Calculated properties

formula	symmetry	system	method	remark	V/N [A^3/atom]	experiment
InGaNAs	#31	-	r²SCAN+SOC	-	19	-
FePd$_2$Pt	#69	-	MACE-MPA-0 (machine-learned potential)	-	15	-
Li$_2$CrOF$_5$	#8	-	HSE	-	11	-
indium antimonide-I	-	+3.6% [110] uniaxial strain	GGA-PBEsol	-	35	unstrained InSb (F-43m): volume = 34.12 Å³/atom (diffraction)
YZrIr$_2$Al	#22	-	MACE-MPA-0 (machine-learned potential)	-	20	-
ZnAl$_2$SnSb$_4$	#121	-	HSE	-	30	-
TiAgAu	#107	-	HSE	-	17	-
La$_4$YSi$_2$O$_{12}$	#8	-	GGA-PBEsol	-	14	-
Ba$_2$RuRhGe$_2$	#115	-1% [100] uniaxial strain	HSE	-	29	-
InAlAsBi	#17	-	r²SCAN	-	30	-
ordered In$_{0.5}$Ga$_{0.5}$Sb	#25	-	HSE	-	26	-
TiNbNi$_2$Zn$_2$	#164	-	HSE	-	13	-
InAlPAs	Pmm2	-	r²SCAN	-	24	-
PbSn$_3$Te$_3$Se	#38	-	MACE-MPA-0 (machine-learned potential)	-	32	-
Pt$_3$Au$_2$Cu	#164	-	MACE-MPA-0 (machine-learned potential)	-	16	-
barium triselenide	#113	0.5 GPa	GGA-PBEsol	-	27	BaSe3 (P-421m) at ambient pressure: volume = 28.15 Å³/atom (diffraction)
Mg3CdZn4Te8	P3m1	-	GGA-PBEsol	-	31	-
Pt2Te2ClF3	P1	-	vdW-DF3-opt1	-	19	-
MoNi$_2$	#227	-	HSE	doubtful: a missing or small moment may come from starting with too little spin, or none	12	-
oxygen difluoride	#141	0.5 GPa	PBEsol+D3	-	14	-
Ni$_2$AuSn	#225	-	LAK	-	15	-
tin arsenide	#12	-	MACE-MPA-0+D3(BJ) (machine-learned potential)	-	28	-
NiIn2	I4/mcm	-	HSE	-	19	-
Sb2Se2Te	R-3m	-	PET-OMat-S+D3(BJ) (machine-learned potential)	-	28	Sb2Se2Te (R3m): volume = 28.79 Å³/atom (diffraction)
MgTiZnPt	#216	-	OFR2	-	15	-
Pd$_2$Si$_3$	#194	-	OFR2	-	16	-
ZnSnPAs	#160	-	HSE	-	24	-
CuPd$_3$	#139	-	HSE	-	14	-
lithium zinc arsenide	#129	-	PET-MAD-S 1.6 (machine-learned potential)	-	17	-
InGa$_2$AlAs$_4$	#25	(001) plane strained biaxially by +1.6%	PET-OMAD-S (machine-learned potential)	-	24	-
KMgBN$_2$	#119	-	GGA-PBEsol	-	18	-
TaNb$_2$Ru	#216	-	r²SCAN+rVV10	-	16	-